compound	symmetry	theory	remark	result	experimental value
anatase-type ZrO2	-	r2SCAN+rVV10	doubtful: it includes the strain energy of another functional's geometry	formation energy -3.8 eV/atom	ZrO2 (monoclinic, P21/c): formation enthalpy -258.5 kcal/mol (298 K)
Ru4GeSi3	R3	SevenNet-0 (machine-learned potential)	-	formation energy -0.6 eV/atom	-
PbSi3C2Ge2	P3m1	revPBE+D3(BJ)	-	bulk modulus 83 GPa	-
WPO5	Pnma	DFT (PBEsol)	-	volume 14 Å³/atom	WPO5 (Pna21): volume 13.67 Å³/atom (diffraction)